orthorhombic ordered Sn0.5Si0.5HfO4 [Immm, No. 71] / DFT (PBEsol) / calculated energy gap: 2.05 eV
trigonal ordered Cd0.5Hg0.5S [P3m1, No. 156], +1% uniaxial strain along [0001] / DFT (PBE) / calculated energy gap: 0.36 eV
cubic tin telluride SnTe [Fm-3m, No. 225], on the lattice of GeTe / HSEsol / calculated energy gap: 0.00 eV [lab value: unstrained SnTe (NaCl type, Fm-3m): band gap = 0.18 eV (300 K)]
orthorhombic ordered CuBr0.5I0.5 [Pmc21, No. 26] / GFN1-xTB (tight binding) / calculated energy gap: 2.41 eV
trigonal ordered MoS0.5SeTe0.5 [P3m1, No. 156], -2.25% uniaxial strain along [0001] / GW (G₀W₀@PBE) / calculated energy gap: 0.70 eV
cubic magnesium vanadium nitride Mg4VN4 [P-43m, No. 215], +2.4% biaxial strain in the (110) plane, other dimensions held / DFT (PBEsol) / calculated energy gap: 0.00 eV
trigonal niobium titanium aluminum carbide NbTiAlC [P-3m1, No. 164] / DFT-LDA / calculated energy gap: 0.00 eV
rhombohedral zinc hafnium tin oxide Zn2HfSnO6 [R3, No. 146], -0.5% uniaxial strain along [11-20] / HSE06@PBE / calculated energy gap: 4.57 eV
monoclinic yttrium scandium indium nitride YSc2InN4 [P2/m, No. 10] / r2SCAN meta-GGA / calculated energy gap: 1.21 eV
cubic SnO2 [Pa-3, No. 205], at 2 GPa / DFT (PBE) (remark: doubtful) / calculated energy gap: 0.78 eV [lab value: SnO2 (rutile, P42/mnm) at ambient pressure: band gap = 3.8 eV (powder, UV-vis-NIR diffuse reflectance)]
HgCd2S2Se [P3m1], on the lattice of HgZn2S2Se / HSE06 hybrid DFT / calculated energy gap: 1.42 eV
trigonal Ru5Rh intermetallic [P-3m1, No. 164], -2.4% biaxial strain in the (0001) plane / DFT (PBE) / calculated energy gap: 0.00 eV
indium sulfide InS, 2D sheet / HSE06 hybrid DFT / calculated energy gap: 2.60 eV
ordered W0.5Mo0.5SSe, 2D sheet, +0.75% biaxial strain in its plane / DFT-LDA / calculated energy gap: 1.42 eV
WS2, sheet, +2% biaxial strain in its plane / GFN1-xTB (tight binding) / calculated energy gap: 1.68 eV
SrBiS2F [P4/nmm] / PBE0@PBE (remark: doubtful: the k-points may have missed a band edge, or a crossing of bands) / calculated energy gap: 1.85 eV [lab value: optical gap = 1.07 eV (at an unstated temperature, by optical absorption, on a powder)]
monoclinic scandium indium aluminum nitride Sc3InAl2N6 [C2, No. 5] / r2SCAN+rVV10 / calculated energy gap: 1.71 eV
Ta4Co7Ag [C2/m] / r2SCAN meta-GGA / calculated energy gap: 0.00 eV
tetragonal InGa2PBi2 [I-4m2, No. 119] / HSE06 hybrid DFT / calculated energy gap: 0.00 eV
monoclinic Ti4MoAl3 intermetallic [Cm, No. 8], -1% biaxial strain in the (100) plane / r2SCAN meta-GGA / calculated energy gap: 0.00 eV
tetragonal calcium copper oxide CaCu2O4 [I41/a, No. 88], -3% biaxial strain in the (001) plane / DFT (PBEsol) / calculated energy gap: 0.60 eV
InAl3O6 [R3], +1.5% biaxial strain in the (10-10) plane / PBE0@PBE / calculated energy gap: 5.76 eV
triclinic ordered LiAl0.25Ga0.75O2 [P1, No. 1], -2.4% biaxial strain in the (001) plane / HSE06@PBE / calculated energy gap: 5.50 eV
rhombohedral aluminum gallium oxide AlGaO3 [R32, No. 155] / DFT-LDA / calculated energy gap: 4.14 eV [lab value: AlGaO3 (alloy, R-3c): band gap = 6.45 eV (film, XPS energy-loss onset)]
Sr2SnTiO6 [Pmm2] / r2SCAN meta-GGA / calculated energy gap: 2.70 eV
tetragonal ordered Hf0.5Zr0.5S2 [P4/nbm, No. 125] / PW91 / calculated energy gap: 0.81 eV
rhombohedral ordered RuGe0.25Si0.75 [R3, No. 146], +3.6% biaxial strain in the (11-20) plane, other dimensions held / DFT (PBEsol) (remark: doubtful: the gap is so narrow that the bands may be crossed or inverted) / calculated energy gap: 0.07 eV
rock-salt SrSe [Fm-3m, No. 225], +1.2% uniaxial strain along [001] / revPBE / calculated energy gap: 2.25 eV [lab value: unstrained SrSe (NaCl type, Fm-3m): optical gap = 3.73 eV (300 K, absorption edge)]
tetragonal HfSiS [P4/nmm, No. 129], +2% biaxial strain in the (001) plane / mBJ / calculated energy gap: 0.00 eV [lab value: unstrained HfSiS (PbFCl-type tetragonal, P4/nmm): band gap = 0 eV (metallic, no gap)]
trigonal ordered Cd0.5Zn0.5S [P3m1, No. 156], -3% biaxial strain in the (11-20) plane / HSE06@PBE / calculated energy gap: 2.48 eV
hexagonal CdSe / HSE06@PBE / calculated energy gap: 1.44 eV [lab value: band gap = 1.8 eV (295 K)]
triclinic ordered MgSn0.25Ge0.25Si0.5N2 [P1, No. 1], +1% uniaxial strain along [001] / DFT (PBEsol) / calculated energy gap: 2.64 eV